Computed values

- tetragonal MoCo2Ti (I4/mmm, tetragonal), at a pressure of 5 GPa: WC density of states within about 0.2 eV of the Fermi energy 1.114 states/eV per atom, mean Fermi velocity ⟨vF⟩ 3.352 10⁵ m/s
- Ni3Au3Sn2 (Pm), +1.6% biaxial strain in the (001) plane: rSCAN (remark: doubtful: the cells may differ in a second way, such as a distortion that only some of them made, so their differences needn't come from the stated change) density of states within about 0.2 eV of the Fermi energy 0.498 states/eV per atom
- hexagonal NiCrSb2 (P6_3/mmc, hexagonal): LDA+SOC (remark: not the ground state) density of states within about 0.2 eV of the Fermi energy 0.830 states/eV per atom, largest atomic spin magnetic moment 3.004 μ_B, largest orbital moment magnitude on any atom 0.003 μ_B
- rhombohedral Sc6MgZnN2 (R32, rhombohedral): PBEsol (remark: doubtful: the average over energy may be far from the value at the Fermi level itself, and can even change the other way) density of states within about 0.2 eV of the Fermi energy 0.800 states/eV per atom
- Pt7Cu (Fm-3m), at 10 GPa: PBEsol density of states within about 0.2 eV of the Fermi energy 1.105 states/eV per atom
- K2Cd (P6/mmm), on the lattice of K2Ag: PBEsol (remark: doubtful) density of states within about 0.2 eV of the Fermi energy 0.735 states/eV per atom, mean Fermi velocity ⟨vF⟩ 5.027 10⁵ m/s
- Cu3Ga (Pm-3m): PBEsol density of states within about 0.2 eV of the Fermi energy 0.289 states/eV per atom, mean Fermi velocity ⟨vF⟩ 10.78 10⁵ m/s, G_Hill 49.65 GPa, Young's modulus E in the Hill approximation 134.3 GPa, stiffness matrix element C11 183.4 GPa, stiffness matrix element C12 136.6 GPa
- cubic Pt7Pd (Fm-3m, cubic), under biaxial strain of +2.25% in the (001) plane, other dimensions fixed: LDA density of states within about 0.2 eV of the Fermi energy 2.042 states/eV per atom
- cubic IrAl2 (Fm-3m, cubic): WC density of states within about 0.2 eV of the Fermi energy 0.418 states/eV per atom, mean Fermi velocity ⟨vF⟩ 8.480 10⁵ m/s
- monoclinic TaSn2S3Te2Se (Cm, monoclinic): rev-vdW-DF2 (remark: doubtful) density of states within about 0.2 eV of the Fermi energy 0.359 states/eV per atom
- Nb2AlN (P63/mmc), +2.4% biaxial strain in the (10-10) plane, other dimensions held: PBEsol density of states within about 0.2 eV of the Fermi energy 0.327 states/eV per atom, total energy per atom referenced to zero strain 21.95 meV per atom, average in-plane stress (tensile positive) 10.23 GPa
- WMoCo (Imm2): HSE06 density of states within about 0.2 eV of the Fermi energy 0.610 states/eV per atom, mean Fermi velocity ⟨vF⟩ 4.131 10⁵ m/s
- V2GaC MAX phase, biaxial ε∥ = -1%, (0001) plane: HSE06 density of states within about 0.2 eV of the Fermi energy 0.416 states/eV per atom, total energy per atom referenced to zero strain 2.988 meV per atom, average in-plane stress (tensile positive) -3.891 GPa
- trigonal PbFe2Cl6 (P-31m, trigonal), at the lattice parameters of PbMn2Cl6: PBEsol+SOC density of states within about 0.2 eV of the Fermi energy 1.111 states/eV per atom, largest atomic spin magnetic moment 3.510 μ_B, largest orbital moment magnitude on any atom 0.144 μ_B
- tetragonal IrAgNi2Al4 (I4mm, tetragonal): LDA density of states within about 0.2 eV of the Fermi energy 0.412 states/eV per atom
- UNi4In (F-43m): HSE06 density of states within about 0.2 eV of the Fermi energy 0.475 states/eV per atom, spin polarization near the Fermi level -7.40 %, largest atomic spin magnetic moment 1.868 μ_B
- rhombohedral Ge3SiC6 (R3m, rhombohedral): vdW-DF2 density of states within about 0.2 eV of the Fermi energy 0.141 states/eV per atom
- tetragonal Cs2MoCl4IBr (I4mm, tetragonal): PBEsol density of states within about 0.2 eV of the Fermi energy 0.682 states/eV per atom, spin polarization near the Fermi level 100 %, largest atomic spin magnetic moment 1.624 μ_B
- PbCdTe2 (Amm2): SCAN density of states within about 0.2 eV of the Fermi energy 0.148 states/eV per atom
- NpRu2Si2 (I4/mmm): HSE06 density of states within about 0.2 eV of the Fermi energy 0.339 states/eV per atom, spin polarization near the Fermi level 8.11 %, largest atomic spin magnetic moment 3.727 μ_B [experiment: ordered moment 1.5 μB (for Np)]
- orthorhombic NiSi (Pmmn, orthorhombic), applied [001]–[010] shear of +2.25%: N12-SX density of states within about 0.2 eV of the Fermi energy 0.183 states/eV per atom, mean Fermi velocity ⟨vF⟩ 8.009 10⁵ m/s
- orthorhombic MnNi (Cmmm, orthorhombic): LDA+SOC (remark: doubtful) density of states within about 0.2 eV of the Fermi energy 1.039 states/eV per atom, largest atomic spin magnetic moment 2.597 μ_B, largest orbital moment magnitude on any atom 0.020 μ_B
- trigonal Ni2PtAl3 (P3m1, trigonal): rVV10 density of states within about 0.2 eV of the Fermi energy 0.531 states/eV per atom
- tetragonal Mo2RhCo (P4/mmm, tetragonal): vdW-DF-cx density of states within about 0.2 eV of the Fermi energy 0.574 states/eV per atom, mean Fermi velocity ⟨vF⟩ 5.807 10⁵ m/s